First-principles data

CuAg3Al4O8 [R-3m] | DFT (r2SCAN) | atomic volume: 10.7 A^3/atom
CoPd$_{5}$HfGe$_{4}$ [Amm2, no. 38] | HISS | atomic volume: 15.1 A^3/atom
LaScC [Pmmn, no. 59] | DFT-PBEsol | atomic volume: 22.2 A^3/atom
Nb2Ir2GaBi [I-42d] | PBE0 | atomic volume: 19.3 A^3/atom
TbIr2Si2 [P4/nmm] | DFT (r2SCAN) | atomic volume: 16.6 A^3/atom [experiment: TbIr2Si2 (I4/mmm): volume 16.22 Å³/atom (diffraction)]
Mg$_{2}$Au$_{3}$Ag$_{4}$ [C2/m, no. 12] | DFT-PBEsol | atomic volume: 16.9 A^3/atom
ScSCl [Pmmn, no. 59] | HSE06+D3 | atomic volume: 23.7 A^3/atom
V$_{2}$WGe$_{6}$ [C222, no. 21] | DFT-PBEsol | atomic volume: 14.5 A^3/atom
K2CaSn2S4 [C2/m] | hybrid DFT (HSE06) | atomic volume: 31.6 A^3/atom
SnGe$_{2}$SiSe$_{4}$S$_{4}$ [P2, no. 3] | PET-OMat-S (machine-learned potential) | atomic volume: 28.5 A^3/atom
IrFe$_{3}$Ru$_{5}$ [Imm2, no. 44] | DFT (r2SCAN) (remark: doubtful) | atomic volume: 13.2 A^3/atom
WAu$_{4}$ [I4/m, no. 87] | DFT-PBEsol | atomic volume: 16.6 A^3/atom